First-principles data

Task: estimate the r2SCAN+U result for dibarium ferrite (Imma).
Answer: net spin moment 0.00 Bohr magnetons per atom

Q: What does r2SCAN+U+rVV10 give for ScInVCl6 (P-31c)?
A: The magnitude of CQ(In) is 44.8 MHz, the highest-frequency In NQR line is 7.47 MHz, the EFG tensor eigenvalue Vzz for V is 0.031 ×10²¹ V/m², the asymmetry parameter of the electric field gradient at V is 0.00, the magnitude of CQ(V) is 0.039 MHz and the highest-frequency V NQR line is 0.008 MHz.

Task: estimate the r²SCAN result for MgAgP (P63/mmc).
Answer: imaginary part of the dielectric constant due to interband transitions at 3 eV 15 and imaginary part of the dielectric constant due to interband transitions at 5 eV 8.7

Q: What does r²SCAN give for Ni2MnGa (C2/m)?
A: The E_f is -0.39 eV/atom.
Experiment gives Ni2MnGa (Fm-3m) a formation enthalpy of -119.2 kJ/mol, or -0.3089 eV/atom (298 K, direct reaction calorimetry).